{"compound": "Li₂TcO₃", "space_group": "R-3c, #167", "method": "DFT-r2SCAN", "atomic volume [A^3/atom]": 9}
{"compound": "B2 YAu", "space_group": "Pm-3m, #221", "method": "DFT-PBE", "net magnetization [μ_B/atom]": 0.0}
{"compound": "Tl₂Mg₃(CN₂)₄", "space_group": "C2/m, #12", "method": "r²SCAN+rVV10", "mass density [g/cm^3]": 4.66, "E_hull (compound itself excluded from the hull) [meV atom⁻¹]": 38, "crystal binding energy relative to isolated atoms [eV/atom]": 5.20}
{"compound": "antiperovskite Fe₃RhN", "space_group": "Pm-3m, #221", "method": "r²SCAN+rVV10", "mass density [g/cm^3]": 8.43, "E_hull (compound itself excluded from the hull) [meV atom⁻¹]": 28, "crystal binding energy relative to isolated atoms [eV/atom]": 5.23, "density of states at the Fermi energy [per eV per atom]": 0.61}
{"compound": "Ca(NH2)2", "space_group": "I41/amd", "method": "r²SCAN+rVV10", "calculated electronic band gap [eV]": 3.1}
{"compound": "indium fluoride", "space_group": "R-3c, #167", "method": "PBE0", "calculated minimum vertical gap between the valence and conduction bands [eV]": 7.08, "mass density [g/cm^3]": 4.34, "lab value": "band gap = 8.2 eV, density = 4.39 g/cm³ (hexagonal, 298 K)"}
{"compound": "MnTeO₄", "space_group": "I4₁md, #109", "method": "r²SCAN+U", "atomic volume [A^3/atom]": 12}
{"compound": "FeCo₂Pd", "space_group": "I-4, #82", "method": "DFT-r2SCAN", "formation energy per atom [eV/atom]": 0.0}
{"compound": "β-lithium phosphate", "space_group": "Pmn2₁, #31", "method": "DD-r²SCANH", "calculated electronic band gap [eV]": 10.6, "lab value": "Li3PO4 (Pnma): optical gap = 8.16 eV (single crystal, 293 K, optical absorption edge at K = 100 cm-1)"}
{"compound": "LiSrCa2Ag", "space_group": "Amm2", "method": "DFT-r2SCAN", "net magnetization [μ_B/atom]": 0.0}
{"compound": "LiCdP", "space_group": "R-3m", "method": "DFT-r2SCAN", "net magnetization [μ_B/atom]": 0.0}
{"compound": "KHf₂O₃F₃", "space_group": "P-6, #174", "method": "DFT-r2SCAN", "mass density [g/cm^3]": 8.17, "E_hull (compound itself excluded from the hull) [meV atom⁻¹]": 282, "crystal binding energy relative to isolated atoms [eV/atom]": 6.24}
{"compound": "Li₅CuTe₃", "space_group": "P3m1, #156", "method": "HSEsol", "calculated electronic band gap [eV]": 2.5}
{"compound": "LiZrTiSi2", "space_group": "P42/mnm", "method": "DFT-PBE", "mass density [g/cm^3]": 4.09, "E_hull (compound itself excluded from the hull) [meV atom⁻¹]": 162, "crystal binding energy relative to isolated atoms [eV/atom]": 4.99, "density of states at the Fermi energy [per eV per atom]": 0.39}
{"compound": "vanadium monoxide", "space_group": "R3m, #160", "method": "r²SCAN+U", "calculated minimum vertical gap between the valence and conduction bands [eV]": 2.30}
{"compound": "zinc phosphorus trisulfide", "space_group": "C2/m, #12", "method": "DFT-HSE06", "calculated minimum vertical gap between the valence and conduction bands [eV]": 3.56}
{"compound": "Y₂MnTiO₆", "space_group": "P2₁/c, #14", "method": "r²SCAN+U", "formation energy per atom [eV/atom]": -3.4}
{"compound": "ScNiAl", "space_group": "P-62m, #189", "system": "spin-unpolarized", "method": "DFT-r2SCAN", "atomic volume [A^3/atom]": 16}
{"compound": "NbRuAs", "space_group": "Pnma, #62", "method": "DFT-PBE", "atomic volume [A^3/atom]": 16}
{"compound": "EuTaW₄B₄", "space_group": "P4/m, #83", "method": "DFT-r2SCAN", "atomic volume [A^3/atom]": 12}
{"compound": "Lu₃YTeSe₅", "space_group": "Cm, #8", "method": "optB86b-vdW", "formation energy per atom [eV/atom]": -1.7}
{"compound": "TlCu₂(CN)₃", "space_group": "Cm, #8", "method": "DFT-r2SCAN", "calculated minimum vertical gap between the valence and conduction bands [eV]": 2.44}
{"compound": "Hg₃F₇", "space_group": "C2/m, #12", "method": "DFT-r2SCAN", "atomic volume [A^3/atom]": 15}
{"compound": "FeSnGe", "space_group": "P4/mbm, #127", "method": "DFT-r2SCAN", "mass density [g/cm^3]": 8.12, "crystal binding energy relative to isolated atoms [eV/atom]": 3.77, "density of states at the Fermi energy [per eV per atom]": 0.188}
{"compound": "manganese chromate", "space_group": "I4₁md, #109", "method": "r²SCAN+rVV10", "net magnetization [μ_B/atom]": 0.8, "lab value": "Mn0.5Cr0.5O2 (alloy, orthorhombically distorted rutile, CaCl2 type, Pnnm): saturation moment per atom = 0.107 μB"}
{"compound": "PbSc₂S₄", "space_group": "Pnma, #62", "method": "HSEsol", "formation energy per atom [eV/atom]": -1.7}
{"compound": "LiNb₄S₈", "space_group": "R3m, #160", "method": "DFT-r2SCAN", "r2SCAN (∂p/∂T)_V at 300 K [MPa/K]": 1.32}
{"compound": "LiHfAs2", "space_group": "R-3m", "system": "no spin", "method": "DFT-r2SCAN", "modulus of rigidity (G) [GPa]": 18, "elastic modulus [GPa]": 48}
{"compound": "NbCrNi2Sn2", "space_group": "P63/mmc", "method": "DFT-r2SCAN", "largest site-resolved magnetic moment [Bohr magnetons]": 3.21, "saturation magnetization [T]": 0.39, "spin polarization ratio at the Fermi energy (absolute value) [%]": 34, "E(lowest non-FM order) − E(FM) [meV per magnetic atom]": 23}
{"compound": "NaCrH₄", "space_group": "P2₁, #4", "method": "a test of r²SCAN's magnetic order (no splitting calculated)", "HSE06-calculated average altermagnetic (AM) splitting of opposite-spin bands [eV]": 0.000}
{"compound": "Ag₂Fe₃O₂F₇", "space_group": "Ima2, #46", "method": "r²SCAN+U", "largest site-resolved magnetic moment [Bohr magnetons]": 3.81, "E(lowest non-FM order) − E(FM) [meV per magnetic atom]": -218}
{"compound": "NaLaTcO₄", "space_group": "Aem2, #39", "method": "DFT-r2SCAN", "formation energy per atom [eV/atom]": -2.5}